{"compound": "Zn3InGaO6", "space_group": "R3m", "system": "+1.2% biaxial strain in the (0001) plane", "method": "PBEsol", "remark": "doubtful: the differences between the cells may be largely numerical noise or rounding", "effective mass of electrons [mₑ]": 0.17, "observed": "unstrained Zn3InGaO6 (R-3m): electron mass = 0.2 m_e (Seebeck coefficient against carrier density)"}
{"compound": "ordered MgS0.5Se0.25Te0.25", "space_group": "P3m1, #156", "method": "PBE", "atomic volume [A^3/atom]": 26.6}
{"compound": "TiTaW", "space_group": "Imma, #74", "system": "ε = -3.6% along [001], all other strain components zero", "method": "EAM (force field)", "E(ε) − E(0) [meV/atom]": 19.99, "uniaxial stress (tension positive) [GPa]": -9.974}
{"compound": "ordered Ge2.5Si0.5N4", "space_group": "Pm, #6", "system": "under 10 GPa pressure", "method": "PET-OMat-S (machine-learned potential)", "atomic volume [A^3/atom]": 11.7}
{"compound": "LiSb2", "space_group": "Cmcm, #63", "system": "biaxially strained by +1.5% in the (100) plane", "method": "LDA", "average DOS within approximately ±0.2 eV of the Fermi level [states/eV per atom]": 0.338}
{"compound": "Ge5C3", "space_group": "P3m1, #156", "system": "under 4 GPa pressure", "method": "LDA", "average DOS within approximately ±0.2 eV of the Fermi level [states/eV per atom]": 0.307}
{"compound": "CuPt-type In0.5Ga0.5P", "system": "same cell size and shape as InAlP2", "method": "r2SCAN", "effective mass of electrons [mₑ]": 0.11, "observed": "In0.5Ga0.5P (partially ordered, R3m): electron mass = 0.08 m_e (film, from linear shift of interface free-electron to acceptor line in GaAs/In0.5Ga0.5P heterostructure, magneto-photoluminescence)"}
{"compound": "ordered In0.5Ga0.5N", "space_group": "P3m1, #156", "system": "under 2 GPa pressure", "method": "PBE", "ΔV/V [%]": -1.384}
{"compound": "Sn2GeSiO8", "space_group": "Cmm2", "system": "-1% biaxial strain in the (001) plane", "method": "MACE-MPA-0 (machine-learned potential)", "E(ε) − E(0) [meV/atom]": 2.177, "mean in-plane stress (negative in compression) [GPa]": -3.360}
{"compound": "NbWO4", "space_group": "Cmmm, #65", "system": "biaxially strained by +0.8% in the (001) plane", "method": "PBE", "E(ε) − E(0) [meV/atom]": 2.229, "mean in-plane stress (negative in compression) [GPa]": 4.046}
{"compound": "ordered Sn0.25Si0.75C", "space_group": "P-43m, #215", "system": "uniaxial strain ε = -1.2% along [111]", "method": "LDA", "total (electronic + ionic) dielectric constant": 11.4}
{"compound": "BaCaSn2O6", "space_group": "Fm-3m", "method": "SevenNet-0 (machine-learned potential)", "remark": "without LO-TO splitting", "top zone-centre optical mode [cm-1]": 776}
{"compound": "CO2 (carbon dioxide)", "space_group": "C2/c, #15", "method": "HSE06@PBE", "calculated E_gap [eV]": 9.26}
{"compound": "CLYC (cesium lithium yttrium chloride)", "system": "biaxially strained by +1% in the (110) plane", "method": "PBE", "atomic volume [A^3/atom]": 30.3, "observed": "unstrained Cs2LiYCl6 (Fm-3m): volume = 28.82 Å³/atom (diffraction)"}
{"compound": "TiTaAl6", "space_group": "C2/m, #12", "system": "biaxially strained by +2% in the (001) plane", "method": "PBEsol", "atomic volume [A^3/atom]": 16.0}
{"compound": "Ti2MnFe", "space_group": "P4/mmm, #123", "method": "PBE", "average DOS within approximately ±0.2 eV of the Fermi level [states/eV per atom]": 0.623, "mean carrier speed at the Fermi energy [10⁵ m/s]": 3.903, "spin polarization ratio near the Fermi energy [%]": -45.37, "highest spin moment of any atom [μ_B]": 0.745}
{"compound": "ordered NiGe0.25Si0.75", "space_group": "Pm, #6", "system": "under 8 GPa pressure", "method": "PBE", "lattice parameter along the a axis [angstrom]": 5.182, "lattice parameter b [angstrom]": 3.328, "c [angstrom]": 5.583, "theoretical density [g/cm3]": 6.754, "mean nearest-neighbour distance [angstrom]": 2.278, "shortest Si–X distance (X in the first shell) [angstrom]": 2.258}
{"compound": "NiAs-type MoN", "space_group": "P63/mmc", "system": "-2.4% biaxial strain in the (10-10) plane, other dimensions held", "method": "PET-OMat-S (machine-learned potential)", "E(ε) − E(0) [meV/atom]": 33.28, "mean in-plane stress (negative in compression) [GPa]": -23.39}
{"compound": "CoNi", "space_group": "P4/mmm, #123", "system": "biaxially strained by +0.75% in the (001) plane", "method": "MACE-MPA-0 (machine-learned potential)", "atomic volume [A^3/atom]": 11.0}
{"compound": "ZrTiO4", "space_group": "P-4m2", "method": "HSE06", "calculated E_gap [eV]": 3.93, "observed": "ZrTiO4 (alloy, Pbcn): band gap = 3.65 eV (diffuse reflectance at room temperature)"}
{"compound": "In5AlP6", "space_group": "P-4m2, #115", "method": "WC", "hole effective mass mh* harmonically averaged over directions [mₑ]": 0.146}
{"compound": "Ba2TiPbO6", "space_group": "P4/mmm", "method": "PBEsol", "theoretical density [g/cm3]": 7.317, "mean nearest-neighbour distance [angstrom]": 2.180, "lattice parameter along the a axis [angstrom]": 4.149, "c [angstrom]": 8.249, "average distance from the Ba site to its 12 nearest neighbors [angstrom]": 2.929}
{"compound": "hexagonal WC", "space_group": "P-6m2", "system": "on the lattice of WN", "method": "PET-OMAD-S (machine-learned potential)", "remark": "without LO-TO splitting", "top zone-centre optical mode [cm-1]": 648}
{"compound": "HfGe2SiO8", "space_group": "C2/m", "method": "r2SCAN", "hole effective mass mh* harmonically averaged over directions [mₑ]": 1.613}